{"formula": "sphalerite zinc monoselenide", "case": "+2.25% biaxial strain parallel to (001)", "xc": "DFT (PBE)", "volume [Å³ per atom]": 24.2, "experiment": "unstrained ZnSe (F-43m): volume = 22.76 Å³/atom (diffraction)"}
{"formula": "GaB3As4", "sg": "P-43m", "xc": "PET-OMat-S (machine-learned potential)", "mean phonon thermal conductivity κ_ph at a temperature of 300 K [W/m-K]": 60.46, "average lattice thermal conductivity of the isotopically pure crystal at 300 K [W/m-K]": 63.49}
{"formula": "B2 TiRu", "sg": "Pm-3m", "xc": "DFT (PBEsol)", "compression modulus [GPa]": 235}
{"formula": "antiperovskite Sc3BIn", "xc": "PET-OMAD-S (machine-learned potential)", "remark": "without LO-TO splitting", "top zone-centre optical mode [1/cm]": 436}